orthorhombic MoWO₄ [Cmmm]; PET-OMAD-S (machine-learned potential); arithmetic mean of the Voigt and Reuss shear moduli 128.9 GPa; modulus of elasticity (Hill average) 334.8 GPa; Voigt-Reuss-Hill Poisson ratio ν_VRH 0.299; polycrystalline longitudinal sound velocity 7.175 km s⁻¹; transverse wave speed c_T in a polycrystalline solid 3.844 km s⁻¹; Θ_D (elastic) 576.3 K
trigonal TlIn₃Sb₄ [P3m1]; SevenNet-0 (machine-learned potential); arithmetic mean of the Voigt and Reuss shear moduli 11.16 GPa; modulus of elasticity (Hill average) 30.37 GPa; second-order elastic constant C11 51.59 GPa; second-order elastic constant C12 30.18 GPa; second-order elastic constant C13 26.01 GPa; second-order elastic constant C33 60.02 GPa
GaNO4 [I-4]; PBEsol; arithmetic mean of the Voigt and Reuss shear moduli 25.78 GPa; modulus of elasticity (Hill average) 66.80 GPa; second-order elastic constant C11 94.12 GPa; second-order elastic constant C12 19.26 GPa; second-order elastic constant C13 48.49 GPa
monoclinic SiC [C2/m]; r2SCAN; arithmetic mean of the Voigt and Reuss shear moduli 168.3 GPa; modulus of elasticity (Hill average) 394.5 GPa; Voigt-Reuss-Hill Poisson ratio ν_VRH 0.172; polycrystalline longitudinal sound velocity 11.75 km s⁻¹; transverse wave speed c_T in a polycrystalline solid 7.396 km s⁻¹; vs experiment: SiC (P63mc): transverse speed of sound = 7.62 km/s (ceramic, pressureless sintered Regular Hexoloy, residual porosity, density 3.152 g/cm3, ultrasonic); SiC (phase not stated): longitudinal speed of sound = 11.7 km/s (ceramic, armour-grade tile, density 3.155 g/cm3, ultrasonic); SiC (α, P63mc): shear modulus = 177 GPa (ceramic, sintered); SiC (α, hexagonal, P63mc): Young's modulus = 480 GPa; SiC (α, wurtzite, P63mc): Poisson's ratio = 0.16
rhombohedral Cu₂ClBr [R-3m]; PBEsol; arithmetic mean of the Voigt and Reuss shear moduli 12.33 GPa; modulus of elasticity (Hill average) 34.84 GPa; second-order elastic constant C11 84.46 GPa; second-order elastic constant C12 58.77 GPa; second-order elastic constant C13 61.00 GPa
cubic SnTe [Pm-3m]; PET-OMAD-S (machine-learned potential); arithmetic mean of the Voigt and Reuss shear moduli 8.81 GPa; modulus of elasticity (Hill average) 24.89 GPa; relative energy (rocksalt phase = 0) 197.5 meV/atom; Voigt-Reuss-Hill Poisson ratio ν_VRH 0.413; polycrystalline longitudinal sound velocity 2.832 km s⁻¹; transverse wave speed c_T in a polycrystalline solid 1.088 km s⁻¹; vs experiment: SnTe (Fm-3m): shear modulus = 20.8 GPa (isotropic average of measured elastic constants), Young's modulus = 51.2 GPa (ultrasonic pulse echo), Poisson's ratio = 0.267 (isotropic average of measured elastic constants), longitudinal speed of sound = 3250 m/s, or 3.25 km/s (ultrasonic pulse echo), transverse speed of sound = 1750 m/s (ultrasonic pulse echo)
orthorhombic Mg₂HgSe₂S [Cmc2₁]; PET-OMAD-S (machine-learned potential); arithmetic mean of the Voigt and Reuss shear moduli 12.76 GPa; modulus of elasticity (Hill average) 35.26 GPa; Voigt-Reuss-Hill Poisson ratio ν_VRH 0.381; polycrystalline longitudinal sound velocity 3.752 km s⁻¹; transverse wave speed c_T in a polycrystalline solid 1.644 km s⁻¹; Θ_D (elastic) 187.2 K
pyrochlore Lu₂Mn₂O₇; PBEsol; arithmetic mean of the Voigt and Reuss shear moduli 117.8 GPa; modulus of elasticity (Hill average) 299.5 GPa; second-order elastic constant C11 375.4 GPa; second-order elastic constant C12 139.7 GPa; second-order elastic constant C44 117.8 GPa; largest local spin magnetic moment μ_spin 2.449 μB